We ran HSE on beta-aluminium titanate [Cmcm] and found that its atomic volume is 10.1 Å3/atom.
When ZrMo3Te6I2 [Cmcm] is calculated with r2SCAN+rVV10, the atomic volume is 27.1 Å3/atom.
We ran r²SCAN on Ba3Lu2WO9 [P-3m1] and found that its atomic volume is 15.0 Å3/atom.
We ran r²SCAN on HfTiPd2 [I4/mmm] and found that its atomic volume is 16.7 Å3/atom.
When hexagonal aluminium fluoride [P6/mmm] is calculated with r²SCAN, the atomic volume is 11.8 Å3/atom. In experiments on AlF3 (R-3c), the volume is 10.90 Å³/atom (diffraction).
When monoclinic Li2MnO3 is calculated with r2SCAN+rVV10, the atomic volume is 8.1 Å3/atom. In the lab, it shows a volume of 8.24 Å³/atom (diffraction).
When orthorhombic V2OsB2 [Pmmn] is calculated with r²SCAN, the atomic volume is 10.0 Å3/atom.
We ran r²SCAN on tetragonal CmSiO4 [I4_1/amd] and found that its atomic volume is 12.8 Å3/atom.
We ran r²SCAN on Rh2InGa [P4/mmm] and found that its atomic volume is 15.0 Å3/atom.
When La2Ir2O7 [Cmc21] is calculated with r²SCAN, the atomic volume is 13.0 Å3/atom.
When tetragonal Li4CaO [P4/nmm] is calculated with r²SCAN, the atomic volume is 18.4 Å3/atom.
We ran r2SCAN+rVV10 on trigonal BaIr2P2 [P3_221] and found that its atomic volume is 19.4 Å3/atom. In experiments on BaIr2P2 (I4/mmm), the volume is 19.58 Å³/atom (diffraction).